First-principles data

compound  symmetry  case  theory  remark  result  experimental value
Sr2SnF8  C2/m  -  GGA-PBEsol  -  onset energy of strong light absorption (abs. coeff. 10/μm) 6.441 eV; optical reflectance for 589 nm light 4.210 %; real part of the complex refractive index at 589 nm 1.516; absorption index k at 589 nm 0.000; real part of the complex refractive index at 193 nm 1.696; absorption index k at 193 nm 0.151  -
monoclinic NaN₃  C2/m, #12  -  GGA-PBEsol  -  onset energy of strong light absorption (abs. coeff. 10/μm) 4.749 eV; optical reflectance for 589 nm light 9.546 %; real part of the complex refractive index at 589 nm 1.894; absorption index k at 589 nm 0.000; real part of the complex refractive index at 193 nm 0.299; absorption index k at 193 nm 1.860  NaN3 (R-3m): refractive index 1.38 (in the basal plane)
rhombohedral InSbSeTe₂  R3m, #160  -  r²SCAN+D3(BJ)  -  onset energy of strong light absorption (abs. coeff. 10/μm) 1.355 eV; optical reflectance for 589 nm light 47.02 %; real part of the complex refractive index at 589 nm 4.207; absorption index k at 589 nm 2.156; real part of the complex refractive index at 193 nm 1.237; absorption index k at 193 nm 1.497  -
triclinic Al₄B₂N₂As₃P  P1, #1  at p = 15 GPa  HSE  -  onset energy of strong light absorption (abs. coeff. 10/μm) 3.254 eV; optical reflectance for 589 nm light 25.00 %; real part of the complex refractive index at 589 nm 2.999; absorption index k at 589 nm 0.056; real part of the complex refractive index at 193 nm 3.147; absorption index k at 193 nm 2.293  -
monoclinic SrBaP₂O₆  Cm, #8  -  r²SCAN  -  onset energy of strong light absorption (abs. coeff. 10/μm) 1.224 eV; optical reflectance for 589 nm light 7.580 %; real part of the complex refractive index at 589 nm 1.018; absorption index k at 589 nm 0.578; real part of the complex refractive index at 193 nm 1.804; absorption index k at 193 nm 0.399  -
cubic SiCl₄  I4̄3m, #217  at p = 1.5 GPa  TASK  -  onset energy of strong light absorption (abs. coeff. 10/μm) 8.145 eV; optical reflectance for 589 nm light 5.039 %; real part of the complex refractive index at 589 nm 1.579; absorption index k at 589 nm 0.000; real part of the complex refractive index at 193 nm 1.753; absorption index k at 193 nm 0.000  -
YScO3  Pnma  -1% uniaxial strain along [001]  GW (G0W0 from r²SCAN)  -  onset energy of strong light absorption (abs. coeff. 10/μm) 7.213 eV; optical reflectance for 589 nm light 10.60 %; real part of the complex refractive index at 589 nm 1.966; absorption index k at 589 nm 0.000; real part of the complex refractive index at 193 nm 2.391; absorption index k at 193 nm 0.000  -
trigonal H₂Ca₂O₃  P3̄m1, #164  under uniaxial strain of +1.6% in the [112̄0] direction, other dimensions fixed  r²SCAN+rVV10  -  onset energy of strong light absorption (abs. coeff. 10/μm) 5.579 eV; optical reflectance for 589 nm light 7.111 %; real part of the complex refractive index at 589 nm 1.727; absorption index k at 589 nm 0.000; real part of the complex refractive index at 193 nm 1.919; absorption index k at 193 nm 0.430  -
orthorhombic Ag₂GeSTe₂  Cmc2₁, #36  -  B1WC  -  onset energy of strong light absorption (abs. coeff. 10/μm) 1.352 eV; optical reflectance for 589 nm light 30.24 %; real part of the complex refractive index at 589 nm 3.062; absorption index k at 589 nm 1.028; real part of the complex refractive index at 193 nm 1.852; absorption index k at 193 nm 1.837  -
orthorhombic Al₂SiO₅  Pnnm, #58  -  HSE  -  onset energy of strong light absorption (abs. coeff. 10/μm) 8.725 eV; optical reflectance for 589 nm light 5.082 %; real part of the complex refractive index at 589 nm 1.582; absorption index k at 589 nm 0.000; real part of the complex refractive index at 193 nm 1.701; absorption index k at 193 nm 0.000  refractive index 1.64 (andalusite, approximate average index)
tetragonal Cd₅S₄Se  I4/m, #87  uniaxial [001] strain of +2%  HSE03  -  onset energy of strong light absorption (abs. coeff. 10/μm) 2.971 eV; optical reflectance for 589 nm light 26.09 %; real part of the complex refractive index at 589 nm 3.088; absorption index k at 589 nm 0.008; real part of the complex refractive index at 193 nm 1.604; absorption index k at 193 nm 1.965  -
Na2HF  P4/mmm  -  r²SCAN  -  onset energy of strong light absorption (abs. coeff. 10/μm) 5.837 eV; optical reflectance for 589 nm light 3.945 %; real part of the complex refractive index at 589 nm 1.496; absorption index k at 589 nm 0.000; real part of the complex refractive index at 193 nm 2.089; absorption index k at 193 nm 0.479  -
Sb2S3  R-3c  at 0.5 GPa  GGA-PBEsol  doubtful: it relaxed to a cell whose proportions differ from the given one's by over 8%  onset energy of strong light absorption (abs. coeff. 10/μm) 1.247 eV; optical reflectance for 589 nm light 51.49 %; real part of the complex refractive index at 589 nm 4.619; absorption index k at 589 nm 2.552; real part of the complex refractive index at 193 nm 1.270; absorption index k at 193 nm 1.792  Sb2S3 (amorphous) at ambient pressure: refractive index 3.148 (at 633 nm, ellipsometry)
Ruddlesden-Popper ZrBa₂O₄  -  uniaxial [001] strain of +3%  r²SCAN  -  onset energy of strong light absorption (abs. coeff. 10/μm) 4.619 eV; optical reflectance for 589 nm light 12.69 %; real part of the complex refractive index at 589 nm 2.107; absorption index k at 589 nm 0.000; real part of the complex refractive index at 193 nm 2.326; absorption index k at 193 nm 1.030  -
KNbO3  Pm-3m  +1% uniaxial strain along [001], other dimensions held  r²SCAN  -  onset energy of strong light absorption (abs. coeff. 10/μm) 2.794 eV; optical reflectance for 589 nm light 20.38 %; real part of the complex refractive index at 589 nm 2.646; absorption index k at 589 nm 0.000; real part of the complex refractive index at 193 nm 1.620  unstrained KNbO3 (Amm2): refractive index 2.3
orthorhombic Ti₂Cl₃Br₃  Amm2, #38  +3% equibiaxial strain in (010)  rSCAN  -  onset energy of strong light absorption (abs. coeff. 10/μm) 1.273 eV; optical reflectance for 589 nm light 13.02 %; real part of the complex refractive index at 589 nm 2.072; absorption index k at 589 nm 0.303; real part of the complex refractive index at 193 nm 1.472; absorption index k at 193 nm 0.994  -
monoclinic Sn₂SeTe  Cm, #8  keeping the Pb₂SeTe lattice  rev-vdW-DF2  -  onset energy of strong light absorption (abs. coeff. 10/μm) 1.060 eV; optical reflectance for 589 nm light 56.76 %; real part of the complex refractive index at 589 nm 4.337; absorption index k at 589 nm 3.411; real part of the complex refractive index at 193 nm 0.883; absorption index k at 193 nm 1.673  -
BaPb2Te3  P-3m1  -0.5% biaxial strain in the (0001) plane  DFT-LDA  -  onset energy of strong light absorption (abs. coeff. 10/μm) 1.780 eV; optical reflectance for 589 nm light 53.41 %; real part of the complex refractive index at 589 nm 5.913; absorption index k at 589 nm 1.726; real part of the complex refractive index at 193 nm 1.390; absorption index k at 193 nm 1.293  -
tetragonal ZrHf₂SiS₈  P4̄2m, #111  -  HSE  -  onset energy of strong light absorption (abs. coeff. 10/μm) 2.908 eV; optical reflectance for 589 nm light 29.18 %; real part of the complex refractive index at 589 nm 3.312; absorption index k at 589 nm 0.334; real part of the complex refractive index at 193 nm 2.293; absorption index k at 193 nm 2.203  -
LaScOSe2  P4/nmm  -  HSE  -  onset energy of strong light absorption (abs. coeff. 10/μm) 2.837 eV; optical reflectance for 589 nm light 23.38 %; real part of the complex refractive index at 589 nm 2.872; absorption index k at 589 nm 0.034; real part of the complex refractive index at 193 nm 2.142; absorption index k at 193 nm 1.383  -
MgO  R3m  -  HSE  -  onset energy of strong light absorption (abs. coeff. 10/μm) 5.722 eV; optical reflectance for 589 nm light 5.652 %; real part of the complex refractive index at 589 nm 1.624; absorption index k at 589 nm 0.000; real part of the complex refractive index at 193 nm 1.856; absorption index k at 193 nm 0.235  MgO (periclase, Fm-3m): refractive index 1.73 (single crystal, visible)
orthorhombic PbCsI₃  Cmcm, #63  -  MS2  -  onset energy of strong light absorption (abs. coeff. 10/μm) 2.729 eV; optical reflectance for 589 nm light 18.55 %; real part of the complex refractive index at 589 nm 2.513; absorption index k at 589 nm 0.000; real part of the complex refractive index at 193 nm 1.869; absorption index k at 193 nm 0.680  PbCsI3 (phase not stated): refractive index 2.46 (at 435 nm)
Bi2AlS4I  C2/m  -2% biaxial strain in the (001) plane  GGA-PBEsol  -  onset energy of strong light absorption (abs. coeff. 10/μm) 2.261 eV; optical reflectance for 589 nm light 38.13 %; real part of the complex refractive index at 589 nm 4.209; absorption index k at 589 nm 0.277; real part of the complex refractive index at 193 nm 1.625; absorption index k at 193 nm 1.456  -
monoclinic ZnN₆  C2, #5  -  r²SCAN  -  onset energy of strong light absorption (abs. coeff. 10/μm) 4.313 eV; optical reflectance for 589 nm light 11.47 %; real part of the complex refractive index at 589 nm 2.024; absorption index k at 589 nm 0.000; real part of the complex refractive index at 193 nm 1.451; absorption index k at 193 nm 2.257  -
monoclinic Ag₆Si₂O₇  P2/c, #13  uniaxial [010] strain of +1.5%  GGA-PBEsol  -  onset energy of strong light absorption (abs. coeff. 10/μm) 1.713 eV; optical reflectance for 589 nm light 22.05 %; real part of the complex refractive index at 589 nm 2.598; absorption index k at 589 nm 0.622; real part of the complex refractive index at 193 nm 1.872; absorption index k at 193 nm 0.988  -
Na2MnSnTe4  P-4  -  HSE  doubtful: the result may have an error that comes from the set-up or the analysis  onset energy of strong light absorption (abs. coeff. 10/μm) 1.616 eV  -
tetragonal MgCa₂Si₂S₇  P4̄2₁m, #113  -  HSE  -  onset energy of strong light absorption (abs. coeff. 10/μm) 5.054 eV; optical reflectance for 589 nm light 13.59 %; real part of the complex refractive index at 589 nm 2.168; absorption index k at 589 nm 0.000; real part of the complex refractive index at 193 nm 3.075; absorption index k at 193 nm 1.370  -
kesterite-type ZnCu₂GeS₄  -  under uniaxial strain of -3% in the [110] direction, other dimensions fixed  HSE  -  onset energy of strong light absorption (abs. coeff. 10/μm) 2.735 eV; optical reflectance for 589 nm light 25.33 %; real part of the complex refractive index at 589 nm 3.025; absorption index k at 589 nm 0.063; real part of the complex refractive index at 193 nm 2.582; absorption index k at 193 nm 1.351  unstrained ZnCu2GeS4 (I-4): refractive index 2.65 (at 886 nm, variable-angle spectroscopic ellipsometry)
cubic Cu₃La₃Sb₄  I4̄3d, #220  +0.75% equibiaxial strain in (110)  r²SCAN  -  onset energy of strong light absorption (abs. coeff. 10/μm) 1.282 eV; optical reflectance for 589 nm light 50.24 %; real part of the complex refractive index at 589 nm 4.364; absorption index k at 589 nm 2.512; real part of the complex refractive index at 193 nm 1.221; absorption index k at 193 nm 2.106  -
α-TeO₂  P4₁2₁2, #92  +3% equibiaxial strain in (001)  HSE  -  onset energy of strong light absorption (abs. coeff. 10/μm) 4.557 eV; optical reflectance for 589 nm light 12.98 %; real part of the complex refractive index at 589 nm 2.126; absorption index k at 589 nm 0.000  unstrained TeO2 (P41212): refractive index 2.35
trigonal MoW₂S₂Se₂Te₂  P3m1, #156  -1.5% equibiaxial strain in (0001)  HSE06+D3(BJ)  -  onset energy of strong light absorption (abs. coeff. 10/μm) 1.547 eV; optical reflectance for 589 nm light 38.29 %; real part of the complex refractive index at 589 nm 4.113; absorption index k at 589 nm 0.719; real part of the complex refractive index at 193 nm 2.022; absorption index k at 193 nm 2.329  -
monoclinic MgSrO₄  C2, #5  -  GGA-PBEsol  -  onset energy of strong light absorption (abs. coeff. 10/μm) 3.505 eV; optical reflectance for 589 nm light 10.90 %; real part of the complex refractive index at 589 nm 1.986; absorption index k at 589 nm 0.000; real part of the complex refractive index at 193 nm 2.201; absorption index k at 193 nm 0.175  -